DFT results

r2SCAN+U run on monoclinic MnP₃O₉ (space group Cc, #9) finished: atomic volume = 12.2 A^3/atom [observed: MnP3O9 (Pccn): volume = 12.66 Å³/atom (diffraction)]
r2SCAN meta-GGA run on NaCl-type ZrB finished: atomic volume = 14.8 A^3/atom
r2SCAN meta-GGA run on cubic double perovskite Sr₂AlSbO₆ finished: atomic volume = 11.7 A^3/atom
r2SCAN+rVV10 run on orthorhombic Ag₂ZnIn₂S₅ (space group C222₁, #20) finished: atomic volume = 23.2 A^3/atom
r2SCAN+rVV10 run on orthorhombic CsSb (space group P2₁2₁2₁, #19) finished: atomic volume = 46.3 A^3/atom [observed: volume = 46.16 Å³/atom (diffraction)]
optB86b-vdW run on trigonal Ge₂As₂Te₅ (space group P3̄m1, #164) finished: atomic volume = 27.4 A^3/atom
r2SCAN meta-GGA run on Zn7Be8NiS16 (space group P1), no spin finished: atomic volume = 16.8 A^3/atom
PBE0 run on triclinic Pb₈Ge₇SiF₄₈ (space group P1̄, #2) finished: atomic volume = 16.4 A^3/atom
r2SCAN meta-GGA run on orthorhombic BaPbO₃ finished: atomic volume = 15.8 A^3/atom [observed: volume = 15.44 Å³/atom (diffraction)]
r2SCAN+rVV10 run on triclinic Pt₃Ge₄IrSe₄ (space group P1, #1) finished: atomic volume = 18.2 A^3/atom
r2SCAN meta-GGA run on tetragonal ScRuSn (space group I4/mmm, #139) finished: atomic volume = 20.4 A^3/atom
r2SCAN meta-GGA run on trigonal Mg₂ZnP₂ (space group P3m1, #156) finished: atomic volume = 18.2 A^3/atom
PBE0 run on cubic In₂SiF₆ (space group Fm3̄m, #225) finished: atomic volume = 17.8 A^3/atom
HSE06 hybrid DFT run on orthorhombic Pb₂Ta₂O₇ (space group Cmc2₁, #36) finished: atomic volume = 14.2 A^3/atom
r2SCAN meta-GGA run on Mg2Zn3SeS4 (space group I-4m2) finished: atomic volume = 21.4 A^3/atom
r2SCAN meta-GGA run on hexagonal HoIrSn (space group P6̄2m, #189) finished: atomic volume = 20.7 A^3/atom